Simulation summary

[HLE17] H₅NCl₂ [No. 44]: mean electron effective mass = 0.55 electron masses
[DFT (r2SCAN)] MgGeAs2 [I-42d], +1.2% biaxial strain in the (100) plane: mean electron effective mass = 0.10 electron masses
[DFT (PBEsol)] NaNCO [No. 160], biaxially strained by -1.2% in the (0001) plane: mean electron effective mass = 0.64 electron masses
[DFT (LDA)] titanium orthosilicate [No. 65]: mean electron effective mass = 0.80 electron masses
[SOGGA] Sn3Br2I4 [P-3m1]: mean electron effective mass = 0.37 electron masses
[r²SCAN+D3(BJ)] C18H12F4 [P-1] (remark: doubtful): mean electron effective mass = 1.84 electron masses
[DFT (PBEsol)] powellite (calcium molybdate): mean electron effective mass = 2.67 electron masses
[r²SCAN+D4] Al₆Se₅S [No. 156], under 1.5 GPa: mean electron effective mass = 0.44 electron masses
[TASK] C₄H₁₂Br₆O₄Ta₂ [No. 2], under 1 GPa (remark: doubtful): mean electron effective mass = 6.10 electron masses
[r²SCAN+rVV10] silver chromium thiophosphate [No. 13], -1.2% uniaxial deformation along [001] (remark: not the ground state): mean electron effective mass = 1.48 electron masses
[DFT (r2SCAN)] CdAl₄Sb₄Se [No. 160], +2.4% uniaxial deformation along [112̄0]: mean electron effective mass = 0.14 electron masses
[r²SCAN+SOC] β-TaNO [No. 14], under 15 GPa: mean electron effective mass = 0.77 electron masses
[HSE06+D3] C₇H₃F₂As [No. 11], under 2 GPa: mean electron effective mass = 2.12 electron masses
[HSE12s] calcium telluride [No. 166] (remark: doubtful): mean electron effective mass = 0.28 electron masses
[hybrid DFT (HSE06)] SrPbH₂O₂ClBr [No. 156], -0.8% uniaxial deformation along [112̄0]: mean electron effective mass = 0.51 electron masses
[BEEF-vdW] CCl₃F₃Si [No. 12] (remark: doubtful): mean electron effective mass = 1.42 electron masses
[WC] MgPb₃Se₄ [No. 215]: mean electron effective mass = 0.54 electron masses
[DFT (PBEsol)] K₂LiAg₃V₂O₈ [No. 81], biaxially strained by +2% in the (001) plane: mean electron effective mass = 0.93 electron masses
[r²SCAN+D4] Ag₂Zn₂AlGaSe₆ [No. 1]: mean electron effective mass = 0.13 electron masses
[DFT (r2SCAN)] BaAl₄O₇ [No. 15], +2.4% uniaxial deformation along [001]: mean electron effective mass = 0.43 electron masses
[mBJ] ordered Ga₀.₈₇₅Al₀.₁₂₅N [No. 8]: mean electron effective mass = 0.25 electron masses
[HSE12s] La2SiO5 [C2/c], +3% biaxial strain in the (001) plane: mean electron effective mass = 0.66 electron masses
[DFT (PBEsol)] 9R-barium germanate [No. 166]: mean electron effective mass = 0.33 electron masses
[TASK] SnPbGe4Si10 [Amm2], +1.5% biaxial strain in the (010) plane: mean electron effective mass = 0.23 electron masses
[GLLB-SC] Y6WS12 [R-3], -2.4% biaxial strain in the (0001) plane: mean electron effective mass = 0.84 electron masses
[DFT (r2SCAN)] Bi2S3 [Pccn], +1.6% biaxial strain in the (001) plane (remark: doubtful): mean electron effective mass = 0.36 electron masses [experiment: Bi2S3 (Pnma): electron mass = 0.76 m_e (polycrystal, 3.4e+19 carriers per cm³, 295 K)]
[revTPSS] lanthanum stannate pyrochlore, -3% uniaxial deformation along [001]: mean electron effective mass = 0.33 electron masses
[MS2] MgGa₂Se₂S₂ [No. 5]: mean electron effective mass = 0.21 electron masses
[DFT (PBEsol)] MgPbS₂ [No. 26]: mean electron effective mass = 0.57 electron masses
[MS2] ordered Mg₀.₅Zn₀.₅S [No. 26]: mean electron effective mass = 0.24 electron masses
[r²SCAN+D3(BJ)] La2CCl2 [P-3m1], on the lattice of Gd2CCl2: mean electron effective mass = 0.43 electron masses
[hybrid DFT (HSE06)] RbZnInCl6 [P312]: mean electron effective mass = 0.64 electron masses